First-principles data

Calculations on trigonal Te (P3121) with DFT-r2SCAN yield a theoretical energy gap of 0.54 eV. In the lab, it shows a band gap of 0.33 eV.

With DFT-PBEsol, we obtain for cubic hafnium platinum silicide HfPtSi (#216) (at the lattice parameters of HfNiSi) a lowest zone-center optical phonon frequency (negative if imaginary) of 244.9 cm^-1.

Calculations on tetragonal lead titanium tin oxide PbTi2SnO6 (#123) with DFT-PBEsol yield a formation energy per atom of -2.34 eV per atom.

With PET-MAD-S 1.6 (machine-learned potential), we obtain for trigonal La2Au2GeIn (#156) a lowest zone-center optical phonon frequency (negative if imaginary) of 48.69 cm^-1.

With DFT-PBE, we obtain for orthorhombic PbVCSn (#25) a theoretical energy gap of 0.00 eV.

Calculations on orthorhombic CdCsClI2 (#47) (-1% equibiaxial strain in (010)) with DFT (LDA) yield a m_h* (harmonic average over directions) of 0.569 m₀.

Calculations on CSi4 (Cm) with DFT-PBE yield a ρ of 2.628 g/cm^3, an average nearest-neighbor distance ⟨d_NN⟩ of 2.046 angstrom, a unit-cell parameter a of 11.89 angstrom, a lattice parameter b of 3.499 angstrom, a unit cell dimension c of 8.695 angstrom and an angle β between the conventional lattice vectors a and c of 119.7 deg.

With DFT-PBE, we obtain for hexagonal copper vanadium antimonide Cu3V2Sb4 (#194) an electronic density of states near the Fermi level (within about 0.4 eV) of 0.465 states/eV per atom.

Calculations on rhombohedral ordered Sc0.8Al0.2N (#166) with MACE-MPA-0 (machine-learned potential) yield a lowest zone-center optical phonon frequency (negative if imaginary) of 126.8 cm^-1.

Calculations on a free-standing 2D crystal of H2CdO2 (isotropic in-plane strain of -1%) with DFT-PBEsol yield a thickness t measured between outermost atomic centres of 4.162 angstrom, a minimum distance from Cd to its nearest neighbors of 2.296 angstrom and a longest Cd–neighbour distance in the first coordination sphere of 2.296 angstrom.

Calculations on SrZrO3 (Pnma) (-2% uniaxial strain along [010]) with DFT-r2SCAN yield a CBM effective mass of 0.68 m₀.

With PET-OMat-S (machine-learned potential), we obtain for B2Nb2SO7 (Cm) (-3% biaxial strain in the (010) plane, other dimensions held) a strain energy of 28.82 meV per atom and an average in-plane stress (tensile positive) of -15.85 GPa.

Calculations on monoclinic ordered Ge0.375Si0.625 (#8) (+2% [100] uniaxial strain) with DFT-PBEsol yield an atomic volume of 21.2 Å³/atom.

With DFT-PBEsol, we obtain for orthorhombic strontium copper oxide Sr2Cu3O5 (#71) (-3% equibiaxial strain in (100)) an atomic volume of 11.9 Å³/atom.

Calculations on trigonal CoMnSeTe (#156) (+1.5% [0001] uniaxial strain) with DFT-PBEsol yield a unit-cell parameter a of 3.720 angstrom, a unit cell dimension c of 5.658 angstrom, a ρ of 7.847 g/cm^3, an average nearest-neighbor distance ⟨d_NN⟩ of 2.513 angstrom, a minimum distance from Co to its nearest neighbors of 2.458 angstrom and a longest Co–neighbour distance in the first coordination sphere of 2.632 angstrom.

Calculations on monoclinic Ge4S2SeTe (#6) (+2% equibiaxial strain in (001)) with rSCAN yield a m_h* (harmonic average over directions) of 0.793 m₀.

With DFT-PBE, we obtain for tetragonal strontium yttrium gallium oxide SrYGaO4 (#107) a m_h* (harmonic average over directions) of 1.587 m₀.

With DFT (LDA), we obtain for trigonal ordered Cd0.5Hg0.5S (#156) (+1.6% equibiaxial strain in (10-10)) (remark: without LO-TO splitting) a maximum zone-center phonon frequency (no LO-TO splitting) of 304 cm^-1.

Calculations on CoPt2NiSi4 (Pm) with SevenNet-l3i5 (machine-learned potential) yield a bulk elastic modulus of 173 GPa.

Calculations on hcp Cu (+3% equibiaxial strain in (11-20)) with MACE-MPA-0 (machine-learned potential) yield a lowest zone-center optical phonon frequency (negative if imaginary) of 83.78 cm^-1.

With SCAN, we obtain for monoclinic Mg-Al-Bi compound Mg10AlBi (#5) (remark: doubtful: the k-mesh, or the interpolation on it, may be too coarse) an electronic density of states near the Fermi level (within about 0.4 eV) of 0.417 states/eV per atom.

Calculations on B2 RuAl (Pm-3m) (on the lattice of RuGa) with DFT-PBEsol yield an elastic stiffness coefficient c44 of 130.7 GPa, a ν (Hill average) of 0.274, a longitudinal wave speed c_L in a polycrystal of 6.680 km s⁻¹, a shear sound speed (polycrystalline) of 3.728 km s⁻¹ and a θ_D from the mean sound velocity of 520.6 K. In the lab, unstrained RuAl (Pm-3m) shows a Poisson's ratio of 0.28 (polycrystal, experimental column of Table 8).

Calculations on rhombohedral ordered Sn0.5Ge0.25Si0.25 (#160) with DFT-PBEsol yield an atomic volume of 27.7 Å³/atom.

Calculations on trigonal ordered Ga0.5Al0.5N (#156) with GW (G0W0@PBE) yield a theoretical lowest direct band-gap energy E_dir of 3.890 eV.